When CaMg₂P₂ [P3̄m1, #164] is calculated with DFT-PBEsol, the V/N is 21.1 Å³ per atom.
We ran rVV10 on monoclinic NbTe2 [C2/m] and found that its V/N is 27.6 Å³ per atom. In experiments on NbTe2 (C2/m), the volume is 26.20 Å³/atom (diffraction).
When SnB2TiS6 [R-3] is calculated with DFT-PBEsol, the V/N is 19.5 Å³ per atom.
We ran PET-MAD-S 1.6 (machine-learned potential) on NiAl [Pmmn] and found that its V/N is 12.1 Å³ per atom. Measurements on NiAl (Pm-3m) find a volume of 11.96 Å³/atom (diffraction).
We ran rVV10 on Sb₄O₂S₂TeSe [Cm, #8] (+1% uniaxial strain along [010]) and found that its V/N is 25.0 Å³ per atom.
When BeMg₃Te₄ [Cm, #8] is calculated with AM05, the V/N is 30.6 Å³ per atom.
We ran SevenNet-0 (machine-learned potential) on SrCaAu₂Ga₂ [P3̄m1, #164] (+0.75% uniaxial strain along [1-100]) and found that its V/N is 24.0 Å³ per atom.
We ran DFT-PBEsol on GeTe₂ [Fdd2, #43] (-3% biaxial strain in the (001) plane) and found that its V/N is 34.0 Å³ per atom.
When BiRhCl₆ [C2, #5] is calculated with rVV10, the V/N is 26.8 Å³ per atom.
We ran MACE-MPA-0 (machine-learned potential) on Co₈AgPd [C2/m, #12] and found that its V/N is 12.2 Å³ per atom.
When Pt₄AlGa₃ [Im3̄m, #229] is calculated with DFT-HSE06, the V/N is 14.7 Å³ per atom.
When Ba₂LiAuAs₂ [P6̄m2, #187] (+1% biaxial strain in the (10-10) plane) is calculated with DFT-PBEsol, the V/N is 26.7 Å³ per atom.
When TiNb₅ [Cmmm, #65] (at 7.5 GPa) is calculated with HSE03, the V/N is 17.0 Å³ per atom.
When ZrTi₃P₂Se₄ [Pm, #6] is calculated with r²SCAN+D3(BJ), the V/N is 19.8 Å³ per atom.
When NbF2Cl2 [P2/c] (at 4.5 GPa) is calculated with rVV10, the V/N is 17.4 Å³ per atom.
We ran DFT-PBEsol on Ag4SiGeS6 [Cm] and found that its V/N is 21.0 Å³ per atom.
When Na₂YBiTe₄ [P2/m, #10] is calculated with DFT-r2SCAN, the V/N is 32.5 Å³ per atom.
We ran DFT-r2SCAN on In₂Al₂PAs₃ [P4̄m2, #115] and found that its V/N is 24.9 Å³ per atom.
When Cd4ZnS5 [I-4m2] is calculated with SevenNet-0 (machine-learned potential), the V/N is 25.0 Å³ per atom.
We ran DFT-r2SCAN on full-Heusler ScCo₂Sn (at 15 GPa) and found that its V/N is 13.5 Å³ per atom. When ScCo2Sn (Fm-3m) at ambient pressure is measured, the volume is 14.81 Å³/atom (diffraction).
When ZnIn3PTe4 [P1] is calculated with DFT-r2SCAN, the V/N is 32.2 Å³ per atom.
When ZrSe2I2 [C2/m] (+2% biaxial strain in the (001) plane) is calculated with rVV10, the V/N is 33.8 Å³ per atom.
When Ca3CoC4 [C2/m] is calculated with DFT-HSE06, the V/N is 15.3 Å³ per atom.
We ran r²SCAN+D3(BJ) on AsF₃ [Pna2₁, #33] (remark: doubtful) and found that its V/N is 15.5 Å³ per atom.
When CdI2-type SnSe₂ (at 2 GPa) is calculated with DFT (LDA), the V/N is 23.3 Å³ per atom. When SnSe2 (P-3m1) at ambient pressure is measured, the volume is 25.64 Å³/atom (diffraction).
When CuAgGa2Br8 [C2] (at 1.5 GPa) is calculated with DFT-r2SCAN, the V/N is 28.4 Å³ per atom.
When Y₂S₂Te [Immm, #71] is calculated with DFT-HSE06, the V/N is 30.1 Å³ per atom.
We ran vdW-DF3-opt1 on TaNiSi [F4̄3m, #216] and found that its V/N is 14.9 Å³ per atom.
We ran WC on NaAgSe [F4̄3m, #216] and found that its V/N is 22.4 Å³ per atom.
We ran TM on KTaO3 [Pm-3m] (started as Pm-3m) and found that its V/N is 12.8 Å³ per atom. Experimentally, it has a volume of 12.69 Å³/atom (298 K, diffraction).
We ran DFT (LDA) on SnBrI3 [P21] and found that its V/N is 41.0 Å³ per atom.
We ran DFT-HSE06 on AgAuAl₂Se₄ [I4̄, #82] and found that its V/N is 24.5 Å³ per atom.